DFT results

Within PET-OMAD-S (machine-learned potential), defect chalcopyrite HgGa₂Se₄ is found to have an E_f of -0.49 eV/atom. Within SCAN, CaNi₂As₂ [I4/mmm] (remark: doubtful: it includes the strain energy of another functional's geometry) is found to have an E_f of -0.74 eV/atom. Within SevenNet-0 (machine-learned potential), PbSrHfZrO₆ [F-43m] is found to have an E_f of -2.91 eV/atom. Within PET-OMAD-S (machine-learned potential), Hg₃Zn₃SSe₅ [P3m1] is found to have an E_f of -0.42 eV/atom. WTiS3Se [P3m1] was studied in PET-OMAD-S (machine-learned potential) (remark: doubtful: it includes the strain energy of another functional's geometry), where its E_f equals -0.91 eV/atom. RbCdBr3 [P63mc] was studied in WC (remark: doubtful: it includes the strain energy of another functional's geometry), where its E_f equals -1.34 eV/atom. In experiments on RbCdBr3 (Pnma), the formation enthalpy is -727 kJ/mol (by solution calorimetry). Within LDA, HfTiGe₂ [Cmmm] is found to have an E_f of -0.54 eV/atom. HgZn₃S₂Se₂ [P3m1] was studied in PBEsol, where its E_f equals -0.57 eV/atom. ScAl₃O₆ [R3] was studied in LDA (remark: doubtful: it includes the strain energy of another functional's geometry), where its E_f equals -3.51 eV/atom. AuCu3-type YIn₃ [Pm-3m] was studied in LDA, where its E_f equals -0.54 eV/atom. PbGeO₂ [P4/nmm] was studied in vdW-DF-cx, where its E_f equals -1.14 eV/atom. Within PBEsol, MgZnSeTe [Pmm2] is found to have an E_f of -0.74 eV/atom. PbSi₂N₄ [Pm] was studied in MACE-MPA-0 (machine-learned potential), where its E_f equals -0.27 eV/atom. Within PBE, w-InN is found to have an E_f of 0.10 eV/atom. Measurements on it find a formation enthalpy of -0.109 eV/atom (wurtzite, 298 K). Within MACE-MPA-0 (machine-learned potential), LiAg₃O₂ [R-3m] is found to have an E_f of -0.59 eV/atom. AuMn [Pm-3m] was studied in WC (remark: not the ground state), where its E_f equals 0.05 eV/atom. NbTaCSi [P4/mmm] was studied in MACE-MPA-0 (machine-learned potential), where its E_f equals 0.00 eV/atom. Ni₄AuCuSn₂ [R-3m] was studied in PW91, where its E_f equals -0.06 eV/atom. Within LDA, K2NiAs2 [Cmcm] is found to have an E_f of -0.41 eV/atom. Within PET-MAD-S 1.6 (machine-learned potential), GaAl₃NSb₃ [Cm] is found to have an E_f of -0.17 eV/atom. PbCu₂S₂ [I4/mmm] was studied in PET-OMat-S (machine-learned potential), where its E_f equals -0.25 eV/atom. Pt2Co2GeSi3 [Pm] was studied in PET-OMat-S (machine-learned potential), where its E_f equals -0.54 eV/atom. Within optB88-vdW, NiCu2Al [P2/m] is found to have an E_f of -0.25 eV/atom. CdHg₂S₃ [Imm2] was studied in MACE-MPA-0 (machine-learned potential), where its E_f equals -0.30 eV/atom.